Computed values

crystal & symmetry & system & method & remark & result & measured \\
\hline
Ta₂Nb₃Mn & No. 166 & - & SG4 & - & density of states within about 0.2 eV of the Fermi energy 0.540 states/eV per atom & - \\
Co₄Pt & No. 71 & - & r2SCAN & - & lowest Γ-point phonon frequency excluding acoustic modes (imaginary reported as negative) 102.2 cm-1 & - \\
Ge₄SiC₃ & No. 156 & - & OFR2 & - & density of states within about 0.2 eV of the Fermi energy 0.169 states/eV per atom & - \\
Ta4Cr & R-3m & on the lattice of V4Cr & r2SCAN+rVV10 & - & density of states within about 0.2 eV of the Fermi energy 0.748 states/eV per atom & - \\
SrPbCl₄ & No. 123 & - & LDA & - & static relative permittivity 14 & - \\
AgCuCdGeSeS₃ & No. 1 & - & r2SCAN+rVV10 & - & electron effective mass 0.11 m0 & - \\
TiMnRhGe & No. 216 & - & LDA & - & formation energy per atom -0.6 eV/atom & - \\
Rb2YScSe4 & P2/m & - & r2SCANh & - & calculated energy band gap 2.6 eV & - \\
B7P2As3Sb2 & R3m & +1.2% biaxial strain in the (11-20) plane & r2SCAN & - & atomic volume 15 Å³/atom & - \\
La₂Cu₂GeZn & No. 187 & - & PBEsol & - & lowest Γ-point phonon frequency excluding acoustic modes (imaginary reported as negative) 17.14 cm-1 & - \\
CdBeZn₂S₄ & No. 156 & - & HSE06 & - & formation energy per atom -0.9 eV/atom & - \\
PdGe & No. 198 & - & PBEsol & doubtful: the average over energy may be far from the value at the Fermi level itself, and can even change the other way & density of states within about 0.2 eV of the Fermi energy 0.301 states/eV per atom & - \\
SnGe3Se2Te2 & Cm & - & PET-OMat-S (machine-learned potential) & - & arithmetic mean of the Voigt and Reuss shear moduli 18.03 GPa; isotropic Young's modulus in the Voigt–Reuss–Hill (VRH) scheme 45.51 GPa; Poisson's ratio (Voigt–Reuss–Hill average) 0.262; polycrystalline P-wave velocity 3.138 km/s; transverse sound velocity vt of the polycrystalline aggregate 1.781 km/s; elastic Debye temperature θD 195.6 K & - \\
W₄VC₅ & No. 187 & - & PET-OMat-S (machine-learned potential) & without LO-TO splitting & highest optical phonon frequency at Γ 743 cm-1 & - \\
LaPt₄Zn₂ & No. 139 & - & PBEsol & - & lowest Γ-point phonon frequency excluding acoustic modes (imaginary reported as negative) 44.97 cm-1; phonon-limited in-plane resistivity ρab at 300 K 25.91 uOhm cm; 300 K lattice-scattering resistivity along c 37.06 uOhm cm; e-ph coupling constant 0.598; electron MFP at 300 K 5.178 nm & - \\
α-As2Te3 & C2/m & -3% uniaxial strain along [001] & SevenNet-l3i5+D3(BJ) (machine-learned potential) & without LO-TO splitting & highest optical phonon frequency at Γ 187 cm-1 & unstrained As2Te3 (alpha, monoclinic, C2/m): highest zone-centre phonon = 200 cm⁻¹ (powder, 300 K, Raman spectroscopy) \\